{"compound": "ζ-Ti4N3", "method": "r2SCAN", "a-axis lattice constant [Å]": 2.996, "lattice parameter c [Å]": 28.95, "density [g/cc]": 5.167, "average distance from each atom to its closest neighbor [Å]": 2.101}
{"compound": "NbW", "space_group": "Amm2", "system": "-0.8% strain applied along the [001] axis", "method": "r2SCAN", "a-axis lattice constant [Å]": 3.220, "lattice constant b [Å]": 4.592, "lattice parameter c [Å]": 13.63, "density [g/cc]": 13.68, "average distance from each atom to its closest neighbor [Å]": 2.749, "shortest Nb nearest-neighbour distance [Å]": 2.745}
{"compound": "CaNi3Si2", "space_group": "P6/mmm", "method": "r2SCAN", "a-axis lattice constant [Å]": 5.177, "lattice parameter c [Å]": 3.571, "density [g/cc]": 5.455, "average distance from each atom to its closest neighbor [Å]": 2.439, "shortest Ni nearest-neighbour distance [Å]": 2.329, "longest center-to-vertex distance in the Ni coordination polyhedron [Å]": 2.589}
{"compound": "TiNb4", "space_group": "I4/m", "system": "under 1.5 GPa pressure", "method": "r2SCAN", "a-axis lattice constant [Å]": 7.321, "lattice parameter c [Å]": 3.291, "density [g/cc]": 7.900, "average distance from each atom to its closest neighbor [Å]": 2.801, "shortest Ti nearest-neighbour distance [Å]": 2.879, "longest center-to-vertex distance in the Ti coordination polyhedron [Å]": 3.291}
{"compound": "Sn8GePb7", "space_group": "P-4", "system": "under 0.5 GPa pressure", "method": "r2SCAN", "a-axis lattice constant [Å]": 6.653, "lattice parameter c [Å]": 13.32, "density [g/cc]": 6.963, "average distance from each atom to its closest neighbor [Å]": 2.836, "shortest Pb nearest-neighbour distance [Å]": 2.771, "longest center-to-vertex distance in the Pb coordination polyhedron [Å]": 2.968}
{"compound": "Ba2Bi2O5", "space_group": "P21/c", "system": "+1.5% strain applied along the [010] axis", "method": "r2SCAN", "a-axis lattice constant [Å]": 7.383, "lattice constant b [Å]": 7.655, "lattice parameter c [Å]": 6.092, "density [g/cc]": 7.570, "average distance from each atom to its closest neighbor [Å]": 2.218, "shortest Ba nearest-neighbour distance [Å]": 2.601, "measured": "Ba2Bi2O5 (P21/c): a = 7.341, b = 7.579, c = 6.072 Å (synchrotron X-ray and neutron powder diffraction, on the paper's own axes)"}
{"compound": "Sc3Sb2Te", "space_group": "P63/mmc", "system": "+2% strain applied along the [1-100] axis", "method": "r2SCAN", "a-axis lattice constant [Å]": 4.232, "lattice parameter c [Å]": 20.25, "density [g/cc]": 5.416, "average distance from each atom to its closest neighbor [Å]": 2.919, "shortest Te nearest-neighbour distance [Å]": 3.031, "longest center-to-vertex distance in the Te coordination polyhedron [Å]": 3.056}
{"compound": "VSCl", "space_group": "C2/m", "system": "-1.6% strain applied along the [010] axis", "method": "r2SCAN+D3(BJ)", "a-axis lattice constant [Å]": 11.91, "lattice constant b [Å]": 3.190, "lattice parameter c [Å]": 5.727, "density [g/cc]": 3.639, "average distance from each atom to its closest neighbor [Å]": 2.330, "shortest S nearest-neighbour distance [Å]": 2.269}
{"compound": "Sn2Pb2SSe3", "space_group": "P3m1", "method": "r2SCAN", "a-axis lattice constant [Å]": 5.082, "lattice parameter c [Å]": 12.37, "density [g/cc]": 5.526, "average distance from each atom to its closest neighbor [Å]": 2.835, "shortest Pb nearest-neighbour distance [Å]": 2.911, "longest center-to-vertex distance in the Pb coordination polyhedron [Å]": 3.440}
{"compound": "PdAu2In", "space_group": "P3m1", "system": "-2.25% strain applied along the [11-20] axis", "method": "r2SCAN", "a-axis lattice constant [Å]": 3.144, "lattice parameter c [Å]": 8.706, "density [g/cc]": 14.04, "average distance from each atom to its closest neighbor [Å]": 2.778, "shortest In nearest-neighbour distance [Å]": 2.726, "longest center-to-vertex distance in the In coordination polyhedron [Å]": 3.144}
{"compound": "Mo2O2ICl7", "space_group": "P1", "system": "under 1 GPa pressure", "method": "r2SCAN+rVV10", "a-axis lattice constant [Å]": 6.150, "lattice constant b [Å]": 6.343, "lattice parameter c [Å]": 7.869, "density [g/cc]": 3.632, "average distance from each atom to its closest neighbor [Å]": 2.129, "shortest Cl nearest-neighbour distance [Å]": 2.287}
{"compound": "S2As2O9", "space_group": "P21/c", "system": "under 0.5 GPa pressure", "method": "r2SCAN+D3(BJ)", "a-axis lattice constant [Å]": 6.661, "lattice constant b [Å]": 6.537, "lattice parameter c [Å]": 16.08, "density [g/cc]": 3.401, "average distance from each atom to its closest neighbor [Å]": 1.541, "shortest O nearest-neighbour distance [Å]": 1.432}
{"compound": "body-centered cubic Sr", "method": "PBEsol", "a-axis lattice constant [Å]": 4.677, "density [g/cc]": 2.844, "average distance from each atom to its closest neighbor [Å]": 4.050, "measured": "a = 4.85 Å (γ, cI2), density 2.52 g/cm³ (γ, bcc, high-temperature phase, actual measurement temperature unclear)"}
{"compound": "BiTe2Br4", "space_group": "P-1", "method": "HSE06+D3", "a-axis lattice constant [Å]": 7.433, "lattice constant b [Å]": 7.747, "lattice parameter c [Å]": 9.486, "density [g/cc]": 4.914, "average distance from each atom to its closest neighbor [Å]": 2.771, "measured": "a = 7.26, b = 7.737, c = 9.018 Å (crystal structure analysis, on the paper's own axes)"}
{"compound": "RbInMo2O8", "space_group": "P-3m1", "method": "HSE06", "a-axis lattice constant [Å]": 5.861, "lattice parameter c [Å]": 7.780, "density [g/cc]": 3.732, "average distance from each atom to its closest neighbor [Å]": 1.891, "measured": "a = 5.817, c = 7.623 Å (diffraction)"}
{"compound": "SrZrO3", "space_group": "R-3c", "method": "HSE06", "a-axis lattice constant [Å]": 5.826, "lattice parameter c [Å]": 14.18, "density [g/cc]": 5.423, "average distance from each atom to its closest neighbor [Å]": 2.179, "measured": "SrZrO3 (Pnma): density 5.48 g/cm³"}
{"compound": "Ge6SiC", "space_group": "P3m1", "system": "(0001) plane strained biaxially by -3.6%", "method": "r2SCAN", "a-axis lattice constant [Å]": 3.676, "lattice parameter c [Å]": 12.71, "density [g/cc]": 5.311, "average distance from each atom to its closest neighbor [Å]": 2.227, "shortest C nearest-neighbour distance [Å]": 1.988, "longest center-to-vertex distance in the C coordination polyhedron [Å]": 1.988}
{"compound": "PdNi5", "space_group": "P-62m", "method": "PBEsol", "a-axis lattice constant [Å]": 4.351, "lattice parameter c [Å]": 4.092, "density [g/cc]": 9.896, "average distance from each atom to its closest neighbor [Å]": 2.480}
{"compound": "GeSi6C", "space_group": "R3m", "method": "r2SCAN", "a-axis lattice constant [Å]": 3.710, "lattice parameter c [Å]": 36.47, "density [g/cc]": 2.901, "average distance from each atom to its closest neighbor [Å]": 2.192}
{"compound": "Sr4Se3", "space_group": "R-3m", "method": "PBEsol", "a-axis lattice constant [Å]": 4.349, "lattice parameter c [Å]": 42.90, "density [g/cc]": 4.164, "average distance from each atom to its closest neighbor [Å]": 3.076}
{"compound": "GaB5N3P3", "space_group": "Cm", "method": "r2SCAN", "a-axis lattice constant [Å]": 11.41, "lattice constant b [Å]": 2.825, "lattice parameter c [Å]": 7.531, "density [g/cc]": 3.621, "average distance from each atom to its closest neighbor [Å]": 1.699, "β (conventional cell) [degrees]": 102.2}
{"compound": "Ge3Bi2S6", "space_group": "R3m", "system": "under 0.5 GPa pressure", "method": "r2SCAN+rVV10", "a-axis lattice constant [Å]": 3.798, "lattice parameter c [Å]": 59.51, "density [g/cc]": 5.549, "average distance from each atom to its closest neighbor [Å]": 2.615, "mean radius of the first coordination shell around the sulfur site [Å]": 2.769}
{"compound": "PtPd3Ni4", "space_group": "Cm", "system": "ferromagnetic", "method": "PBEsol", "a-axis lattice constant [Å]": 11.15, "lattice constant b [Å]": 2.666, "lattice parameter c [Å]": 8.698, "density [g/cc]": 12.21, "average distance from each atom to its closest neighbor [Å]": 2.521, "β (conventional cell) [degrees]": 128.0}
{"compound": "CoAg4Al3", "space_group": "R3m", "system": "spin-unpolarized", "method": "PBEsol", "a-axis lattice constant [Å]": 2.845, "lattice parameter c [Å]": 52.10, "density [g/cc]": 7.791, "average distance from each atom to its closest neighbor [Å]": 2.650}